Simulation summary

DFT-HSE06 gives C1 Cd1 N2 (space group R-3m) (+3.6% shear strain between [11-20] and [0001]) a computed E<sub>gap</sub> of 3.56 eV.

DFT-r2SCAN gives Fe2 Nb1 (space group Fd-3m) a total magnetic moment per atom of 1.48 μ_B/atom.

mBJ gives C2 Cl4 N3 P1 (space group Cmcm) (+1% biaxial strain in the (001) plane) a harmonic mean of the directional hole effective masses of 2.708 m0.

DFT-r2SCAN gives Cr3 N6 Nb1 Zr2 (space group P3m1) (on the lattice of Cr3NbTi2N6) a total magnetic moment per atom of 0.37 μ_B/atom.

SevenNet-0 (machine-learned potential) predicts that Ca1 Co1 Ge2 Ru1 (space group F222) (F222 order) has a polycrystalline transverse sound velocity of 2.172 km s⁻¹ and a Debye temperature (elastic) of 279.5 K.

PET-OMat-S (machine-learned potential) gives CoAuCu2In8 (space group I4/mmm) a lowest optical phonon frequency at Γ (imaginary shown as negative) of 56.78 cm⁻¹.

LDA+U predicts that RbCrS2O8 (space group P-3) has a maximum spin magnetic moment on a single atom of 2.800 μ_B.

Experimentally, PbO (P4/nmm) at ambient pressure has a smallest direct gap of 2.84 eV (300 K, optical absorption). DD-RSH-CAM gives beta-PbO (at 1 GPa) a computed lowest direct bandgap of 3.392 eV.

DFT-r2SCAN predicts that PtCo3Ge2 (space group P-6m2) has a ρ<sub>calc</sub> of 11.09 g/cm3, a mean NN distance of 2.400 angstrom, an a of 4.162 angstrom, a length of lattice vector c of 5.164 angstrom and an average first-shell bond length around the Co site of 2.674 angstrom.

MACE-MPA-0+D3(BJ) (machine-learned potential) gives Au3 O6 Y1 (space group C2/m) (remark: without LO-TO splitting) a top zone-centre optical mode of 628 cm⁻¹.

SCAN gives Mg2 Pb1 S3 (space group P-3m1) a conduction-band effective mass of 0.42 m0.

PBEsol+D3(BJ) predicts that F2 I2 Rb2 Sr1 (space group I4/mmm) (on the lattice of Rb2CaF2I2) has a conduction-band effective mass of 0.33 m0.

DFT-PBEsol gives HgInGa4S8 (space group P-42m) a formation energy from the elements of -0.54 eV/atom.

DFT-HSE06 predicts that Fe13 Ge3 (space group Pm-3m) (+1.5% uniaxial strain along [110]) has a DOS within ~0.4 eV of E<sub>F</sub> of 0.322 states/eV per atom, a degree of spin polarisation around E<sub>F</sub> of -27.30 % and a maximum spin magnetic moment on a single atom of 3.072 μ_B.

SCAN predicts that C1 Ge1 Si8 (space group R3m) (-4.5% uniaxial strain along [11-20], other dimensions held) has a computed E<sub>gap</sub> of 0.00 eV.

DFT-HSE06 gives Mg2CdHgTe4 (space group I-4) (+3% biaxial strain in the (001) plane, other dimensions held) a conduction-band effective mass of 0.13 m0.

DFT-PBEsol gives VSnS3Se (space group Ima2) (+2% biaxial strain in the (001) plane) a total magnetic moment per atom of 0.15 μ_B/atom.

DFT-HSE06 predicts that Cd1 Cl1 O2 Sb1 (space group C2/m) (remark: doubtful: the cell is unstable against strain in DFT) has a compression modulus of 21 GPa.

rev-vdW-DF2 gives Ga3 In5 Te8 (space group P3m1) a formation energy from the elements of -0.29 eV/atom.

DFT-PBEsol predicts that La6 S2 Sn3 (space group I4/mmm) has a formation energy from the elements of -1.05 eV/atom.

HSE06+D3(BJ) predicts that C<sub>6</sub>H<sub>16</sub>Cu<sub>2</sub>N<sub>2</sub>O<sub>12</sub> (space group P-1) (at 0.5 GPa) has a computed E<sub>gap</sub> of 0.74 eV.

HSE06+D3 gives C<sub>8</sub>H<sub>4</sub>N<sub>2</sub> (space group P2<sub>1</sub>/c) (remark: doubtful) a conduction-band effective mass of 2.65 m0.

HSE03 gives Al3 In2 N5 (space group Immm) (on the lattice of Sc3In2N5) a computed lowest direct bandgap of 1.748 eV.

DFT-HSE06 gives Bi2 P1 Y3 (space group P-3m1) a DOS within ~0.2 eV of E<sub>F</sub> of 0.131 states/eV per atom.

DFT-HSE06 gives Sc6FeSe2 (space group P-62m) a DOS within ~0.2 eV of E<sub>F</sub> of 0.535 states/eV per atom.

DFT-r2SCAN predicts that GaSc2B2P4N (space group Imm2) has a DOS within ~0.2 eV of E<sub>F</sub> of 0.131 states/eV per atom.

MACE-MPA-0 (machine-learned potential) gives Al4 Ni5 Ta1 (space group P4/mmm) a C44 of 112.3 GPa, a Poisson's ratio (Voigt–Reuss–Hill average) of 0.318, a longitudinal sound velocity v<sub>l</sub> (polycrystalline) of 5.930 km s⁻¹, a polycrystalline transverse sound velocity of 3.063 km s⁻¹ and a Debye temperature (elastic) of 440.7 K.

vdW-DF-C09 predicts that Hf1 Nb2 S8 Ta1 (space group C2/m) (+3% biaxial strain in the (100) plane, other dimensions held) has a DOS within ~0.4 eV of E<sub>F</sub> of 0.441 states/eV per atom.

PET-OMAD-S (machine-learned potential) gives Cd4 S3 Sn2 Te3 (space group P3m1) a C44 of 30.97 GPa, a Poisson's ratio (Voigt–Reuss–Hill average) of 0.309, a longitudinal sound velocity v<sub>l</sub> (polycrystalline) of 3.761 km s⁻¹, a polycrystalline transverse sound velocity of 1.978 km s⁻¹ and a Debye temperature (elastic) of 227.4 K.

DFT-HSE06 gives Sn4ZrS10 (space group P-3m1) a computed lowest direct bandgap of 2.311 eV.

DFT-r2SCAN predicts that AgInOS (space group P21/c) (remark: doubtful) has a conduction-band effective mass of 0.41 m0.

SG4 predicts that Al1 Co1 Li1 Nb1 (space group F-43m) (remark: doubtful) has a mean high-frequency relative permittivity of 27.85 and an isotropically averaged refractive index n(λ → ∞) of 5.277.